Simulation summary

| formula | symmetry | case | functional | remark | result | measured |
|---|---|---|---|---|---|---|
| ordered Cs₀.₅Rb₀.₅CaP | P4mm, tetragonal | - | DFT (PBEsol) | - | calculated energy band gap 1.6 eV | - |
| Co₂GaY₃ | P4/mmm, tetragonal | (001) biaxial strain, ε_∥ = -2.25%, ε_⊥ = 0 | AM05 | doubtful | magnetic moment 0.1 μB/atom | - |
| B20 MnSi | P213 | - | hybrid DFT (HSE06) | doubtful | lowest optical phonon frequency at Γ (imaginary shown as negative) 151.8 cm-1 | - |
| 1T-hafnium disulfide | - | at 4 GPa | PET-OMAD-S+D3(BJ) (machine-learned potential) | - | lowest optical phonon frequency at Γ (imaginary shown as negative) 169.6 cm-1 | - |
| AlTaW₆ | P4/mmm, tetragonal | - | DFT (PBEsol) | - | C44 107.0 GPa; isotropic Poisson ratio (VRH) 0.333; longitudinal sound velocity v_l (polycrystalline) 4.877 km/s; S-wave velocity of the polycrystalline material 2.440 km/s; θ_D from the mean sound velocity 325.0 K | - |
| FrLiHgTeSe | C2221 | - | PET-MAD-S 1.6 (machine-learned potential) | - | bulk elastic modulus 22 GPa | - |
| RaAuSeF | P4/nmm | -1.5% biaxial strain in the (110) plane, other dimensions held | PET-MAD-S 1.6 (machine-learned potential) | - | lowest optical phonon frequency at Γ (imaginary shown as negative) -46.79 cm-1 | - |
| Au₃MgZr₂ | P4/mmm, tetragonal | - | DFT (r2SCAN) | without LO-TO splitting | highest phonon wavenumber at q = 0 (without LO–TO splitting) 234 cm-1 | - |
| Ga5P3Sb2 | R3m | +3% biaxial strain in the (11-20) plane, other dimensions held | DFT (r2SCAN) | - | lowest optical phonon frequency at Γ (imaginary shown as negative) 42.09 cm-1 | - |
| Ge₂Lu₂NbTi | P-4m2, tetragonal | - | DFT (r2SCAN) | - | calculated energy band gap 0.0 eV | - |
| AlGa₃N₃P | R3m, rhombohedral | biaxially strained by -1% in the (0001) plane | DFT (r2SCAN) | - | ε_zz (z normal to the (0001) plane) 0.475 % | - |
| ordered In₀.₂₅Ga₀.₇₅Sb | I-42m, tetragonal | - | DFT (PBEsol) | - | C44 35.01 GPa; highest phonon frequency at q = 0 for the cell used in the calculation 216.1 cm-1; isotropic Poisson ratio (VRH) 0.264; empirically estimated Vickers hardness 4.149 GPa; longitudinal sound velocity v_l (polycrystalline) 3.903 km/s; S-wave velocity of the polycrystalline material 2.212 km/s | - |
| EuC2 | I4/mmm | +3% biaxial strain in the (001) plane, other dimensions held | DFT (r2SCAN) | without LO-TO splitting | highest phonon wavenumber at q = 0 (without LO–TO splitting) 1816 cm-1 | unstrained EuC2 (C2/c): highest zone-centre phonon 1837 cm⁻¹ (powder, Raman) |
| PbTe | P63/mmc | +0.8% uniaxial strain along [11-20] | GFN1-xTB (tight binding) | - | energy relative to the unstrained structure 0.221 meV atom⁻¹; σ_uniaxial (tensile > 0) 0.350 GPa | - |
| Ti2RhC | P63/mmc | on the lattice of V2RhC | r2SCAN+SOC | - | density of electronic states g(E) within roughly 0.2 eV on either side of the Fermi level 0.412 states/eV per atom | - |
| BeN₄Sn₂Zn | I-4, tetragonal | in the BeZnGe₂N₄ lattice | DFT (r2SCAN) | - | mean nearest-neighbour distance 1.779 Å; average distance from the Sn site to its 4 nearest neighbors 1.988 Å | - |
| W2IrPt | Cmmm | - | DFT (PBEsol) | - | S-wave velocity of the polycrystalline material 3.027 km/s; θ_D from the mean sound velocity 407.4 K | - |
| chromium nitride (CrN) | I4/mmm, tetragonal | - | DFT (r2SCAN) | - | volume per atom 9 Å³ per atom | CrN (Fm-3m): volume 8.92 Å³/atom (diffraction) |
| InAl4Sb5 | Imm2 | +1.5% biaxial strain in the (001) plane | AM05 | - | calculated lowest direct band-gap energy E_dir 0.881 eV | - |
| AuBr₃Rb₄ | Cmmm, orthorhombic | - | DFT (PBEsol) | - | θ_D from the mean sound velocity 122.6 K | - |
| Ba₃Bi₂ | R-3, rhombohedral | - | DFT (PBEsol) | - | lowest optical phonon frequency at Γ (imaginary shown as negative) 40.38 cm-1 | - |
| CGaHf₂ | R-3m, rhombohedral | +1.5% uniaxial deformation along [11-20], cell otherwise fixed | r2SCAN+SOC | - | density of electronic states g(E) within roughly 0.2 eV on either side of the Fermi level 0.266 states/eV per atom; average v_F 6.637 10⁵ m/s | - |
| Al₃Ti₂Zn | Cmmm, orthorhombic | - | DFT (r2SCAN) | - | lattice parameter along the a axis 3.861 Å; b-axis length 12.04 Å; unit cell dimension c 3.993 Å; mass density 4.330 g/cm³; mean nearest-neighbour distance 2.733 Å | - |
| CGe4Si | P3m1 | - | MACE-MPA-0 (machine-learned potential) | - | lowest optical phonon frequency at Γ (imaginary shown as negative) 60.73 cm-1 | - |